Calculated properties

DFT-r2SCAN run on orthorhombic MnIr3Al4 (#47) finished: magnetisation = 0.31 T, spin polarisation at Fermi level = -10 %
r²SCAN+U+rVV10 run on monoclinic CrSiF6·4H2O (#14) finished: magnetisation = 0.26 T
DFT-r2SCAN run on Ca19In8N7 (Fm-3m) finished: magnetisation = 0.011 T, spin polarisation at Fermi level = 15 %
DFT-r2SCAN run on orthorhombic PbY2IrO8 (#65) finished: magnetisation = 0.070 T, spin polarisation at Fermi level = 98 %
r²SCAN+U+rVV10 run on monoclinic Cu2SbBr6 (#12) finished: magnetisation = 0.044 T, spin polarisation at Fermi level = -76 %
DFT-r2SCAN run on rhombohedral FeCuSb (#160) finished: magnetisation = 0.65 T, spin polarisation at Fermi level = -26 %; vs experimental value: FeCuSb (P4/nmm): saturation moment per atom 0.5667 μB (polycrystal, 2 K, SQUID magnetometry)
DFT-r2SCAN run on cubic YTiIr2 (#225) finished: magnetisation = 0.10 T, spin polarisation at Fermi level = 5 %
DFT-r2SCAN run on cubic ZrCo4Sn (#216) finished: magnetisation = 0.84 T, spin polarisation at Fermi level = -97 %
DFT-r2SCAN run on tetragonal Y5GaAl2 (#140) finished: magnetisation = 0.060 T, spin polarisation at Fermi level = 7 %
r²SCAN+U run on monoclinic Na2CuCoF6 (#14) finished: magnetisation = 0.20 T
r²SCAN+rVV10 run on Ba12P6N (R-3) finished: magnetisation = 0.047 T, spin polarisation at Fermi level = 75 %
DFT-r2SCAN run on orthorhombic Fe2Pd3Pt (#63) finished: magnetisation = 1.06 T, spin polarisation at Fermi level = -49 %